{"formula": "Mn1 O4 Sb1", "sg": "I41md", "xc": "r2SCAN meta-GGA", "enthalpy of formation [eV atom⁻¹]": -1.78}
{"formula": "Co2 Mn1 Si5 Y2", "sg": "C2/c", "xc": "r2SCAN meta-GGA", "B_0 [GPa]": 138}
{"formula": "Cu3 O4 Ta1", "sg": "I-42m", "xc": "r2SCAN meta-GGA", "enthalpy of formation [eV atom⁻¹]": -1.38}
{"formula": "monoclinic zirconia", "xc": "HSE06 hybrid DFT", "calculated minimum vertical gap between the valence and conduction bands [eV]": 5.26, "measured": "smallest direct gap 5.3 eV (monoclinic, electron energy loss spectroscopy)"}
{"formula": "Ir1 O8 Ru3", "sg": "Immm", "xc": "r2SCAN meta-GGA", "B_0 [GPa]": 265}
{"formula": "Ti4CrFeC4H2", "sg": "P4mm", "xc": "DFT (PBEsol)", "volume per atom [Å^3/atom]": 9.0}
{"formula": "Cr2 Mn1 Te6 V1", "sg": "R-3", "xc": "r2SCAN meta-GGA", "G-modulus [GPa]": 25, "Young's modulus E [GPa]": 64}
{"formula": "Ti2NbV", "sg": "Fm-3m", "xc": "r2SCAN meta-GGA", "enthalpy of formation [eV atom⁻¹]": 0.06}
{"formula": "Pd5 Se2", "sg": "C2/c", "xc": "r2SCAN meta-GGA", "G-modulus [GPa]": 26, "Young's modulus E [GPa]": 72}
{"formula": "F24 H12 K1 O2 V3", "sg": "R-3", "xc": "HSE06 hybrid DFT", "enthalpy of formation [eV atom⁻¹]": -2.16}
{"formula": "Ba1 Si2 Sr3", "sg": "Pmn21", "xc": "HSE06 hybrid DFT", "calculated minimum vertical gap between the valence and conduction bands [eV]": 0.55}
{"formula": "Ni2Pd9CdTe2", "sg": "P4/mmm", "xc": "r2SCAN meta-GGA", "B_0 [GPa]": 139}